First-principles data

[PET-OMat-S (machine-learned potential)] cuprostibite (dicopper antimonide): volume per atom = 16 Å³/atom [expt.: volume 16.28 Å³/atom (diffraction)]
[PBEsol] Co2BaAs2 (I4/mmm): magnetic moment = 0.1 μB per atom
[PBE] FeNbO4 (iron(III) niobate) (Cmmm), neutral vacancy on the niobium sublattice (VNb), 36-atom host supercell (remark: doubtful): net spin magnetic moment per cell = 0.001 μ_B, largest local spin magnetic moment μ_spin = 3.841 μ_B
[HSE06] zinc-blende CdTe (F-43m), Mn substituting for Cd, 1 in 16 (remark: doubtful): net spin magnetic moment per cell = 5 μ_B
[HSEsol] zincblende aluminum arsenide, (110) surface, 10.0 Å thick film: ionisation energy = 5.8 eV [expt.: AlAs (F-43m): ionisation energy 6 eV]
[PET-OMat-S (machine-learned potential)] NbMnO4 (I-4m2) (remark: doubtful: it relaxed to a cell whose proportions differ from the given one's by over 8%): softest optical mode frequency at q = 0 (negative if unstable) = 105.1 cm^-1
[r²SCAN] TiWC2 (R-3m), (10-10) surface, 5.3 Å thick film (remark: doubtful: it includes the strain energy of another functional's geometry): γ_surf = 3.3 J/m^2
[PBEsol] Sb4SeTe5 (P-1), neutral Se-on-Sb antisite (next to 1 Se and 5 Te), 30-atom cell, from the pure elements (remark: doubtful): defect formation enthalpy ΔHf = 1.0 eV
[LDA] WNbTe3S, 2D slab (remark: doubtful: it includes the strain energy of another functional's geometry): formation enthalpy = -0.4 eV/atom
[PBEsol] Sc2GaAlO6 (R3), neutral Al interstitial, 40-atom cell: net spin magnetic moment per cell = 0.902 μ_B, largest local spin magnetic moment μ_spin = 0.124 μ_B
[PBE] FeTeS (P21/c), (010) surface, 8.9 Å thick film (remark: doubtful): γ_surf = 0.4 J/m^2
[PBE] PbGe (F-43m), (110) surface, 13.7 Å thick film: γ_surf = 0.5 J/m^2